compound; space group; system; functional; remark; calculated energy band gap [eV]; experiment
MnP-type NiSi; Pnma; -; HSE12; -; 0.00; band gap 0 eV (a metal, no gap)
In₂BiSb; P4mm; -; BEEF-vdW; -; 0.00; -
Na₂PtSe₂; Cmc2₁; -; GW (G0W0 from r²SCAN); -; 2.07; -
TiGaN₂; P4/mmm; -; hybrid DFT (HSE06); -; 0.00; -
RbIn₄I₅; I4/m; +1.5% biaxial strain in the (001) plane; DFT-PBEsol; -; 1.54; -
BaSrCa₂Sb₂O; I4mm; -1.2% biaxial strain in the (001) plane; DFT-PBEsol; -; 0.48; -
TiAl₆; C2/m; -; hybrid DFT (HSE06); -; 0.00; -
TiPt₂S₂Se₄; P3m1; -; revTPSS; -; 0.00; -
HfV3S3Se5; Pm; -; HISS; -; 0.00; -
Rb₂HfBr₄I₂; C2/m; +1.2% uniaxial strain along [010]; DFT-PBEsol; -; 2.71; -
Cr₂O; P3̄m1; -; hybrid DFT (HSE06); "not the ground state; doubtful"; 0.00; -
LaZr₃; P4/mmm; -; hybrid DFT (HSE06); -; 0.00; -